CaPtBr<sub>5</sub> (calcium platinum bromide) (C2/c) by r2SCAN+rVV10 => average volume per atom 29.1 Å^3/atom
Ba<sub>3</sub>SrGe<sub>2</sub>O<sub>8</sub> (P-3m1) by r2SCAN => average volume per atom 16.9 Å^3/atom
Fe<sub>2</sub>TaSi (iron tantalum silicide) (Cmcm) by r2SCAN => average volume per atom 13.1 Å^3/atom
Na<sub>4</sub>Ag<sub>3</sub>PbF<sub>12</sub> (sodium silver lead fluoride) (Im-3) by r2SCAN => average volume per atom 13.6 Å^3/atom
quadruple perovskite HoCu3Mn4O12 by r2SCAN+U => average volume per atom 9.5 Å^3/atom
SrCeAgSe<sub>3</sub> (strontium cerium silver selenide) (Cmcm) by r2SCAN+rVV10 => average volume per atom 26.8 Å^3/atom
LaRh2GaSb (P4/nmm) by r2SCAN => average volume per atom 20.2 Å^3/atom
NaAgCu<sub>2</sub>Se<sub>2</sub> (sodium silver copper selenide) (P-3m1) by r2SCAN => average volume per atom 18.8 Å^3/atom
P<sub>2</sub>O<sub>3</sub> (P2<sub>1</sub>/c) by r2SCAN+rVV10 => average volume per atom 14.7 Å^3/atom [expt.: P2O3 (P21/m): volume 16.60 Å³/atom (diffraction)]
BaAu2ZnAl (I-4m2) by r2SCAN => average volume per atom 23.1 Å^3/atom
C<sub>8</sub>H<sub>19</sub>N<sub>2</sub>O<sub>2</sub>PS<sub>2</sub> (P-1) by r2SCAN+rVV10 => average volume per atom 9.4 Å^3/atom
CaSnSeS (Pmm2) by r2SCAN+rVV10 => average volume per atom 25.3 Å^3/atom
Ca<sub>2</sub>MgRh<sub>4</sub>Sb<sub>3</sub> (calcium magnesium rhodium antimonide) (P-4m2) by r2SCAN => average volume per atom 20.6 Å^3/atom
TiNb<sub>2</sub>Se<sub>2</sub>S<sub>4</sub> (R3m) by r2SCAN+rVV10 => average volume per atom 20.6 Å^3/atom
pyrochlore La<sub>2</sub>Ti<sub>2</sub>O<sub>7</sub> by r2SCAN => average volume per atom 12.9 Å^3/atom [expt.: La2Ti2O7 (P21): volume 12.65 Å³/atom (diffraction)]
Ba<sub>2</sub>CoAuN (barium cobalt gold nitride) (P4/mmm) by r2SCAN => average volume per atom 23.8 Å^3/atom